Calculated properties

Na2ZnSiSe4 (No. 82), pressure: 4 GPa by AM05 → calculated minimum direct band gap 2.291 eV
Pb2RuTaO6 (No. 123), pressure: 10 GPa by TPSS → atomic volume 12.4 Å³ per atom
TeSe3O8 (Pm), +2% uniaxial strain along [010] by rev-vdW-DF2 → strong-absorption edge at α = 10 × 10⁴ cm⁻¹ 3.648 eV, reflectance R at λ = 589 nm 17.37 %, refractive index n (λ = 589 nm) 2.429, extinction coefficient at 589 nm 0.000, refractive index n (λ = 193 nm) 1.701, extinction coefficient at 193 nm 1.596
MgAg2HfSe4 (No. 82) by HSE12s → atomic volume 27.7 Å³ per atom
Cs2TlAlCl6 (No. 225), ε_biax = +0.75% in the (111) plane by PBEsol → calculated E_g 3.58 eV
LiFeBr2I2 (C2) by r2SCAN → net spin moment 0.00 μB per atom
Li2NiO2 (No. 164), 120° spin spiral by LDA → net spin moment 0.00 μB per atom
C4O2S4 (No. 14), pressure: 0.5 GPa by HSE06+D3 → cell parameter a 3.928 angstrom, b lattice parameter 10.77 angstrom, c-axis lattice parameter 8.238 angstrom, calculated density 2.039 g/cm³, average distance from each atom to its closest neighbor 1.442 angstrom, minimum first-shell coordination distance d_min of O 1.210 angstrom [experiment: C4O2S4 (P21/c): a = 3.932, b = 10.886, c = 8.3 Å (on the paper's own axes)]
TiTa4Fe5 (No. 123), ε_biax = -1.2% in the (001) plane by EAM (force field) → energy difference ΔE with respect to the unstrained lattice 1.105 meV per atom, average in-plane stress (σ_xx + σ_yy)/2 (tensile > 0) -1.004 GPa
A15 V3Ir by r2SCAN → atomic volume 13.5 Å³ per atom [experiment: volume = 13.70 Å³/atom (diffraction)]
ReNb2S3Se3 (No. 156) by r2SCAN-L → DOS near E_F (about ±0.2 eV) 0.927 states/eV per atom
FeCo4Pt (No. 191), +4.5% shear deformation between [0001] and [11-20] by r2SCAN+rVV10 → spin polarization near the Fermi level -65.02 %, largest single-site spin moment (m_max) 3.056 Bohr magnetons, energy difference ΔE with respect to the unstrained lattice 1.227 meV per atom, shearing stress (τ) 0.375 GPa
Hf3Sb4 (No. 139) by PBEsol → formation energy -0.47 eV atom⁻¹
USSe (Pnma), +0.5% uniaxial strain along [100] by PBEsol → longest Se bond length in the first coordination shell 3.570 angstrom, average Poisson strain -0.166 %
Nb2C (P-3m1), +2.25% biaxial strain in the (10-10) plane by AM05 → DOS near E_F (about ±0.2 eV) 0.434 states/eV per atom, Fermi-surface average of v_F 4.553 10⁵ m/s, energy difference ΔE with respect to the unstrained lattice 11.09 meV per atom, average in-plane stress (σ_xx + σ_yy)/2 (tensile > 0) 6.631 GPa
SrB2MnO6 (No. 148), parallel spins by PBEsol → net spin moment 0.30 μB per atom
InBiS (No. 12) by r2SCAN+D3(BJ) → atomic volume 30.1 Å³ per atom
BaAgN (No. 15), +1.2% uniaxial strain parallel to [010] by PBEsol → energy difference ΔE with respect to the unstrained lattice 0.535 meV per atom, longitudinal stress in uniaxial tension (+) or compression (−) 0.705 GPa
BePb4SSe4 (I4/m) by HSE06 → calculated minimum direct band gap 1.541 eV
Nb3Pd4Si4 (Immm) by r2SCAN → atomic volume 15.2 Å³ per atom
ZrNiGe (No. 129) by HSE06 → calculated E_g 0.00 eV
FeCo4Sn5 (No. 123) by r2SCAN+rVV10 (remark: doubtful: it includes the strain energy of another functional's geometry) → formation energy 0.26 eV atom⁻¹
Mn3Ta5 (No. 123) by MACE-MPA-0 (machine-learned potential) (remark: without LO-TO splitting) → highest-frequency Γ mode without LO–TO splitting 250 cm-1
Mn4CoAl5 (No. 123), ε_biax = +1% in the (001) plane, all other strains zero by WC → calculated E_g 0.00 eV